Calculated properties

| formula | symmetry | case | functional | remark | result | experimental value |
|---|---|---|---|---|---|---|
| In5Sn | R32 | (10-10) surface, 8.2 Å film | LDA | doubtful | D(E) averaged from about 0.2 eV below to about 0.2 eV above EF 0.483 states/eV per atom | - |
| Ba4 Bi3 Li4 Sb1 | No. 107 | - | HSE06 | - | calculated band gap 0.70 eV | - |
| VAgGa | P4/nmm | Ta substituting for V, 1 in 8 | HSE06 | - | substitution energy E_sub 0.49 eV | - |
| B2 Nb1 | No. 164 | - | GAM | - | D(E) averaged from about 0.4 eV below to about 0.4 eV above EF 0.313 states/eV per atom | - |
| Ca4 Se5 Y1 | No. 139 | (100) surface, 8.2 Å film | r2SCAN | - | E_vac − EF 2.41 eV | - |
| Zr2Si | P-62m | (10-10) surface, 6.3 Å film | PET-OMAD-S (machine-learned potential) | - | γ_surf 1.93 J/m2 | - |
| La6 Pt1 Zn5 | No. 12 | - | HSE06 | - | D(E) averaged from about 0.4 eV below to about 0.4 eV above EF 0.655 states/eV per atom | - |
| Cd1 Cs1 F6 Ni1 Rb1 | No. 216 | - | PBEsol | not the ground state; doubtful: two programs disagree under PBEsol | calculated band gap 1.11 eV | - |
| Ca2 O6 Sb1 Sc1 | No. 225 | - | HSE06 | - | calculated band gap 5.59 eV | - |
| GeAsSe | C2/m | sheet, 2 layers | HISS | - | ionization energy 5.45 eV | - |
| alpha-cristobalite AlPO₄ | - | (110) surface, 10.2 Å film | HSE06@PBE | - | calculated smallest direct gap 7.213 eV | - |
| LaPt4Pd | P6/mmm | - | r2SCAN | - | D(E) averaged from about 0.4 eV below to about 0.4 eV above EF 0.638 states/eV per atom; Voigt–Reuss–Hill shear modulus 74.31 GPa; polycrystalline Young's modulus (Hill) 196.5 GPa; single-crystal elastic constant C11 274.6 GPa; single-crystal elastic constant C12 139.5 GPa; single-crystal elastic constant C13 124.9 GPa | - |
| Ag1 Co2 | No. 164 | (10-10) surface, 4.5 Å film | HSE06 | - | E_vac − EF 4.31 eV | - |
| zircon-type ScAsO₄ | - | (110) surface, 9.5 Å film | SCAN | - | CBM depth below vacuum 4.28 eV | - |
| IrGaGe2 | Cmcm | (001) surface, 11.7 Å film | r2SCAN+SOC | - | E_vac − EF 4.55 eV | - |
| Mn2 S6 Sn1 | No. 12 | 2D form, 1 layer | HSE06 | - | net magnetic moment μ 0.67 μ_B/atom | - |
| Cd1 Cu2 Ge1 Se3 Te1 | No. 8 | - | PBEsol | - | calculated largest energy gap near the Fermi level 0.201 eV | - |
| Ge1 Ti1 | - | film with its surfaces parallel to the (001) planes, about 9 Å thick | LDA (VWN) | - | D(E) averaged from about 0.2 eV below to about 0.2 eV above EF 0.523 states/eV per atom | - |
| NaSrAs | F-43m | - | PBEsol | - | atomic volume 30.3 Å3/atom | NaSrAs (P-62m): volume 27.04 Å³/atom (diffraction) |
| In3 Ru2 Sc3 | No. 157 | neutral scandium monovacancy (V_Sc), 24-atom cell | PBEsol | - | D(E) averaged from about 0.4 eV below to about 0.4 eV above EF 0.732 states/eV per atom | - |
| Mo1 Ta3 | No. 11 | - | r2SCAN+SOC | - | D(E) averaged from about 0.2 eV below to about 0.2 eV above EF 0.881 states/eV per atom | - |
| Al1 Ga5 P1 Sb5 | No. 1 | tin-on-antimony substitution (Sn_Sb) (site 5 of 5), 1 in 10 | MS1 | doubtful: it includes the strain energy of another functional's geometry | substitution energy E_sub 0.96 eV | - |
| orthorhombic YNiO₃ | - | (001) surface, 10.3 Å film | PBEsol | - | D(E) averaged from about 0.2 eV below to about 0.2 eV above EF 0.396 states/eV per atom; DOS spin polarization near EF -11.79 %; maximum local spin moment 0.582 μ_B | - |
| Mg3Ir2PtIn3 | P-62m | (10-10) surface, 13.2 Å film | r2SCAN+SOC | doubtful: it includes the strain energy of another functional's geometry | γ_surf 1.20 J/m2 | - |
| Pt8Ni | I4/mmm | (001) surface, 3.9 Å film | HSE06 | - | D(E) averaged from about 0.2 eV below to about 0.2 eV above EF 0.504 states/eV per atom; DOS spin polarization near EF 1.18 %; maximum local spin moment 1.585 μ_B | - |
| TiCoSi | P-62m | Ag substituting for Si (next to 3 Co and 6 Ti), 1 in 9 | r2SCAN+SOC | doubtful: the average over energy may be far from the value at the Fermi level itself, and can even change the other way | D(E) averaged from about 0.4 eV below to about 0.4 eV above EF 0.675 states/eV per atom | - |
| Pd7 Ta1 | No. 12 | neutral palladium monovacancy (V_Pd) (next to 10 Pd and 2 Ta), 32-atom cell, Pd-rich | PBEsol | - | defect formation energy 2.06 eV | - |
| Sr2Au3Bi | Fmmm | neutral Au interstitial, 36-atom cell | r2SCAN+D3(BJ)-ATM | - | D(E) averaged from about 0.4 eV below to about 0.4 eV above EF 0.279 states/eV per atom | - |
| Ta2Si | I4/mcm | - | MVS | - | D(E) averaged from about 0.4 eV below to about 0.4 eV above EF 0.488 states/eV per atom | - |
| HfSeH2 | R-3m | sheet, 3 layers | HSE06+D3 | - | effective mass of electrons 0.57 m_0 | - |
| Al3 Ni2 Ru3 Ti2 | No. 12 | (110) surface, 8.0 Å film | HSE06 | - | E_vac − EF 4.41 eV | - |
| epsilon-GaSe | - | platinum-on-selenium substitution (Pt_Se) (site 2 of 2), 1 in 16 | HSE06 | doubtful: it includes the strain energy of another functional's geometry | substitution energy E_sub 1.76 eV | - |